Computed values

| formula | space group | system | measured | functional | remark | result |
|---|---|---|---|---|---|---|
| B3 BeSe | - | -1% biaxial strain parallel to (111) | - | HSE | - | electron effective mass 0.33 electron masses |
| tetragonal Ta4Fe2NiPtSn4 | I-4, #82 | - | - | GGA-PBEsol | - | hole mass (harmonic mean over directions) 1.139 m_e; shear modulus (Hill average) 82.55 GPa; Young's modulus (Hill average) 214.6 GPa; elastic constant C11 297.8 GPa; elastic constant C12 119.0 GPa |
| HgInTeI | P3m1 | -0.8% biaxial strain in the (0001) plane | - | r2SCAN+D3(BJ) | - | volume 36.4 Å³ per atom |
| C15 NbCo2 | Fd-3m, #227 | - | - | r2SCAN-L | - | density of states within about 0.2 eV of the Fermi level 1.595 states/eV per atom |
| tetragonal intermetallic AgCo4 | I4/m, #87 | - | - | r²SCAN | - | magnetic moment 1.46 μB per atom |
| RuAgCo2Al4 | I4/mmm | - | - | HSE12s | - | volume 12.7 Å³ per atom |
| tetragonal ordered Mo3Sn0.5Si0.5 | P4/mmm, #123 | - | - | PET-OMAD-S (machine-learned potential) | - | lowest optical phonon at the zone centre (negative if imaginary) -34.04 cm⁻¹ |
| 2H-SrNiO3 | - | - | - | GGA-PBEsol | - | hole mass (harmonic mean over directions) 3.253 m_e; median energy of the optical transitions 2.962 eV |
| B4N2PSb | Cm | - | - | rev-vdW-DF2 | - | density of states within about 0.2 eV of the Fermi level 0.136 states/eV per atom |
| rhombohedral PtSSe | R3m, #160 | R3m site ordering, fraction of unlike pairs = 12% | - | HSE06+D3(BJ) | doubtful: it includes the strain energy of another functional's geometry | energy relative to the R-3m order with 25% unlike pairs 3.552 meV/atom |
| 15R-ZnS | R3m, #160 | +1.5% biaxial strain parallel to (0001) | unstrained ZnS (phase not stated): hole mass = 0.58 m_e | TPSS | - | hole mass (harmonic mean over directions) 0.419 m_e |
| IrAgCu2Co4 | P3m1 | - | - | r²SCAN | - | density 10.38 g/cm³; mean distance to the nearest neighbour 2.418 Å; lattice constant a 4.013 Å; lattice constant c 7.599 Å; mean distance from the Co site to its first shell of neighbours 2.711 Å |
| tetragonal ordered Mo0.5W0.5Si2 | P4/nmm, #129 | -1% biaxial strain parallel to (001) | - | GGA-PBEsol | - | density of states within about 0.4 eV of the Fermi level 0.117 states/eV per atom; energy relative to the unstrained cell 4.597 meV/atom; mean in-plane stress, positive in tension -5.370 GPa |
| orthorhombic intermetallic CaRhIn2 | Cmcm, #63 | - | - | PBEsol+DMFT | - | largest lasting moment of a d shell in the paramagnet 0.048 μB; largest instantaneous moment of a d shell 1.075 μB; mass enhancement of the quasiparticles 1.040 |
| orthorhombic aluminum selenide (Al2Se3) | Pna2_1, #33 | pressure: 1.5 GPa | Al2Se3 (Cc) at ambient pressure: volume = 24.63 Å³/atom (diffraction) | r²SCAN | - | volume 21.2 Å³ per atom |
| orthorhombic lanthanum aluminum carbide (LaAlC) | Cmcm, #63 | - | - | GGA-PBEsol | - | formation energy -0.25 eV per atom |